{"formula": "C4H6", "sg": "C2/m, monoclinic", "xc": "HSE06+D3(BJ)", "remark": "doubtful: it includes the strain energy of another functional's geometry", "heat of formation [eV atom⁻¹]": 0.04}
{"formula": "niobium molybdenum nitride (Nb3MoN4)", "sg": "P-6m2, hexagonal", "xc": "rSCAN", "electronic DOS in a window of about ±0.2 eV centered on the Fermi energy [states/eV per atom]": 0.269}
{"formula": "chromium tin oxide (CrSnO2)", "sg": "P63/mmc, hexagonal", "case": "AFM ↑↓↑↓", "xc": "AM05", "maximum local spin moment [μB]": 2.835, "relative energy (ferromagnetic start = 0) [meV per Cr atom]": 3.374}
{"formula": "Al2S2Se3Zn2", "sg": "P-3m1, trigonal", "xc": "HSE06+D3(BJ)", "volume per atom [Å^3/atom]": 20.3}
{"formula": "C20H8N2S4", "sg": "P21/c", "case": "at 0.5 GPa", "lab value": "C20H8N2S4 (P21/c): a = 11.247, b = 5.014 Å (single crystal, 173.1 K, single-crystal X-ray diffraction, on the paper's own axes)", "xc": "HSE06+D3", "a-axis lattice constant [Å]": 11.19, "b-axis length [Å]": 4.983, "unit-cell parameter c [Å]": 17.84, "theoretical density [g/cm^3]": 1.713, "mean nearest-neighbour distance [Å]": 1.271, "smallest first-neighbour distance of hydrogen [Å]": 1.079}
{"formula": "intermetallic SrPdFeAl5", "sg": "Imm2, orthorhombic", "xc": "LDA", "remark": "doubtful: it includes the strain energy of another functional's geometry", "heat of formation [eV atom⁻¹]": -0.45}
{"formula": "C15 lanthanum dialuminide", "lab value": "formation enthalpy -36 kcal/mol (298 K)", "xc": "vdW-DF", "heat of formation [eV atom⁻¹]": -0.51}
{"formula": "ZrSe3 (zirconium triselenide)", "sg": "P21/m, monoclinic", "case": "+1.6% [001] uniaxial strain", "xc": "r²SCAN+rVV10", "theoretical direct gap E_g,dir [eV]": 0.929}
{"formula": "ReS3SeW", "sg": "P3m1, trigonal", "xc": "rVV10", "lowest q = 0 optical phonon frequency ν_opt (minus sign if imaginary) [cm-1]": 16.87}
{"formula": "Bi3La6PTe2", "sg": "C2/m, monoclinic", "case": "fixed La6Bi3PSe2 cell", "xc": "r²SCAN+SOC", "electronic DOS in a window of about ±0.4 eV centered on the Fermi energy [states/eV per atom]": 0.357}
{"formula": "C3FeS6Ta6", "sg": "C2/m, monoclinic", "xc": "MACE-MPA-0 (machine-learned potential)", "volume per atom [Å^3/atom]": 14.6}
{"formula": "Ag2ZnSnS4", "sg": "Ama2", "xc": "PBEsol", "configurational energy (I-42m ordering taken as zero) [meV per atom]": 8.558}
{"formula": "cesium chromium telluride (CsCrTe2)", "sg": "R3m, rhombohedral", "case": "biaxially strained by +1% in the (0001) plane", "xc": "r2SCAN", "hole effective mass (harmonic mean over directions) [m₀]": 0.712, "maximum local spin moment [μB]": 3.431, "strain energy per atom [meV per atom]": 1.333, "mean in-plane normal stress in the tension-positive convention [GPa]": 0.667}
{"formula": "Pd8SbP2", "sg": "C2/m", "case": "+0.75% biaxial strain in the (100) plane", "xc": "BEEF-vdW", "electronic DOS in a window of about ±0.4 eV centered on the Fermi energy [states/eV per atom]": 0.405}
{"formula": "TaNbC2", "sg": "P-6m2", "case": "at 10 GPa", "xc": "PBEsol+DMFT", "maximum PM-phase persistent d-shell moment [μB]": 0.035, "largest instantaneous d-shell magnetic moment [μB]": 1.653, "quasiparticle mass renormalisation": 1.027}
{"formula": "D022 Pt3V", "sg": "I4/mmm, tetragonal", "lab value": "Pt3V (phase not stated): ordered moment 1 μB (for V, 1.7 K, atomically ordered)", "xc": "OFR2", "electronic DOS in a window of about ±0.2 eV centered on the Fermi energy [states/eV per atom]": 0.839, "Fermi velocity averaged over the Fermi surface [10⁵ m/s]": 3.514, "spin polarization near E_F [%]": 36.49, "maximum local spin moment [μB]": 0.957}
{"formula": "S4SeZr", "sg": "P2/m, monoclinic", "xc": "PET-OMAD-S+D3(BJ) (machine-learned potential)", "G_VRH [GPa]": 27.72, "isotropic Young's modulus in the Voigt–Reuss–Hill (VRH) scheme [GPa]": 69.34, "Poisson's ratio (Hill)": 0.251}
{"formula": "Pd3Ag2", "sg": "P4/mmm", "case": "-1% biaxial strain in the (001) plane", "xc": "HSE06", "theoretical band gap [eV]": 0.00}
{"formula": "C4H4O2", "sg": "P-1, triclinic", "case": "under an applied pressure of 4 GPa", "xc": "DSH", "theoretical band gap [eV]": 6.82}
{"formula": "iridium palladium silicide (IrPd5Si3)", "sg": "I-4m2, tetragonal", "xc": "PET-OMat-S (machine-learned potential)", "heat of formation [eV atom⁻¹]": -0.65}
{"formula": "RhPdNi2Si2", "sg": "P4mm", "case": "on the lattice of RhPdNi2Ge2", "xc": "r2SCAN", "mean nearest-neighbour distance [Å]": 2.379, "average distance from the Si site to its 9 nearest neighbors [Å]": 2.481}
{"formula": "gold silver antimonide (Au5AgSb)", "sg": "P4/mmm, tetragonal", "xc": "PBEsol", "heat of formation [eV atom⁻¹]": 0.03}
{"formula": "intermetallic MgPd2Ga", "sg": "Fm-3m, cubic", "xc": "r2SCAN", "a-axis lattice constant [Å]": 6.200, "theoretical density [g/cm^3]": 8.554, "mean nearest-neighbour distance [Å]": 2.684}
{"formula": "SiS2 (silicon(IV) sulfide)", "sg": "P21/c, monoclinic", "lab value": "SiS2 (I-42d): volume 21.34 Å³/atom (diffraction)", "xc": "r²SCAN+rVV10", "volume per atom [Å^3/atom]": 24.4}
{"formula": "RuCo2CuAl4", "sg": "I4/mmm", "case": "+1.5% biaxial strain in the (001) plane", "xc": "PET-OMat-S (machine-learned potential)", "strain energy per atom [meV per atom]": 3.073, "mean in-plane normal stress in the tension-positive convention [GPa]": 2.522}
{"formula": "lithium tantalum niobium oxide (Li2TaNbO6)", "sg": "Imm2, orthorhombic", "xc": "r²SCAN+rVV10", "conduction-band effective mass [m₀]": 0.57}
{"formula": "Co", "sg": "Im-3m", "lab value": "saturation moment per atom 1.41 μB (bcc)", "xc": "r²SCAN+SOC", "net magnetic moment μ [Bohr magnetons per atom]": 1.93}
{"formula": "FeSi-type ruthenium monosilicide", "sg": "P213, cubic", "case": "biaxially strained by +0.75% in the (111) plane", "lab value": "unstrained RuSi (P213): band gap 0.26 eV (electrical transport)", "xc": "PBEsol+DMFT", "theoretical band gap [eV]": 0.00}
{"formula": "CGeSi2", "sg": "Pmc21, orthorhombic", "case": "biaxially strained by -1.5% in the (100) plane", "xc": "AM05", "electronic DOS in a window of about ±0.2 eV centered on the Fermi energy [states/eV per atom]": 0.064, "strain energy per atom [meV per atom]": 5.945, "mean in-plane normal stress in the tension-positive convention [GPa]": -4.510}
{"formula": "intermetallic LiNbRhAl", "sg": "F-43m, cubic", "xc": "r2SCAN", "volume per atom [Å^3/atom]": 14.3}
{"formula": "AlMn5Si2", "sg": "I4/mmm, tetragonal", "xc": "r2SCAN", "net magnetic moment μ [Bohr magnetons per atom]": 0.74}
{"formula": "barium scandium iridium oxide (BaScIrO6)", "sg": "P312, trigonal", "xc": "BEEF-vdW", "net magnetic moment μ [Bohr magnetons per atom]": 0.22}